DFT results

SCAN gives a free-standing 2D crystal of NbSe2 (+1% uniaxial strain along a shortest lattice vector) a theoretical band gap of 0.00 eV.

GFN1-xTB (tight binding) predicts that Ge2Si2C (space group R3m, #160) (-3% biaxial strain in the (0001) plane) has a volume per atom of 17.7 Å³/atom.

GGA-PBEsol predicts that wurtzite SiGe (space group P63mc) has a volume per atom of 21.2 Å³/atom.

GGA-PBE gives Ruddlesden-Popper Ba2PbO4 a stiffness matrix element C33 of 169.5 GPa, a stiffness matrix element C44 of 37.05 GPa, a Poisson's ratio (Voigt–Reuss–Hill average) of 0.285, a longitudinal sound velocity vl (polycrystalline) of 4.501 km s⁻¹, a polycrystalline transverse sound velocity of 2.470 km s⁻¹ and a Debye temperature derived from elastic moduli of 310.0 K.

In the lab, unstrained GaSb0.5As0.5 (alloy, F-43m) shows a band gap of 0.81 eV. HSE06@PBE predicts that ordered GaSb0.5As0.5 (space group P-4m2, #115) (+2.25% shear strain between [100] and [001]) has a theoretical direct band gap of 0.813 eV.

BLYP gives a free-standing 2D crystal of BiSbTe3 (remark: doubtful) a VBM depth below vacuum of 5.03 eV.

r²SCAN predicts that Li2CdSnS4 (space group Pmn21, #31) (-1.5% biaxial strain in the (010) plane) has a CBM effective mass of 0.30 mₑ.

HSE predicts that AlPb2TaO6 (space group Amm2, #38) (on the lattice of ScPb2TaO6) has a theoretical band gap of 3.84 eV.

PBEsol+D3(BJ) gives Zn3S2Se (space group P3m1) (P3m1 order with 33% unlike pairs) a ΔEf of -0.77 eV atom⁻¹.

GGA-PBEsol gives CuCNSe (space group R3m, #160) a hole effective mass (harmonic mean over directions) of 0.472 mₑ, a Voigt–Reuss–Hill shear modulus of 14.92 GPa, a VRH Young's modulus of 40.55 GPa, a stiffness matrix element C11 of 53.43 GPa and a stiffness matrix element C12 of 30.97 GPa.

r²SCAN gives RbAlPBr (space group Cc, #9) (+0.5% biaxial strain in the (100) plane) (remark: doubtful) a hole effective mass (harmonic mean over directions) of 2.236 mₑ.

GGA-PBE gives PdAu4Cu3Sn4 (space group C2/m, #12) (+1.6% uniaxial strain along [010], other dimensions held) a N(E) within ~0.4 eV of EF of 0.357 states/eV per atom, an energy difference ΔE with respect to the unstrained lattice of 2.216 meV/atom and a uniaxial stress (+ tensile, − compressive) of 2.400 GPa.

GGA-PBEsol predicts that HfTiV2O8 (space group Cmm2, #35) (+2% biaxial strain in the (010) plane, other dimensions held) has a theoretical band gap of 0.00 eV.

When unstrained Se (P3121) is measured, the volume is 26.10 Å³/atom (diffraction). revPBE+D3(BJ) gives Se (space group P3121) (-1.5% biaxial strain in the (0001) plane) a volume per atom of 23.5 Å³/atom.

Measurements on unstrained FeNbO4 (P2/c) find a volume of 10.82 Å³/atom (diffraction). CHGNet 0.3.0 (machine-learned potential) predicts that FeNbO4 (space group Cmmm, #65) (-2% biaxial strain in the (001) plane) (remark: not the ground state) has a volume per atom of 11.2 Å³/atom.

rev-vdW-DF2 gives SiGe5C2 (space group P3m1) a ΔEf of 0.43 eV atom⁻¹.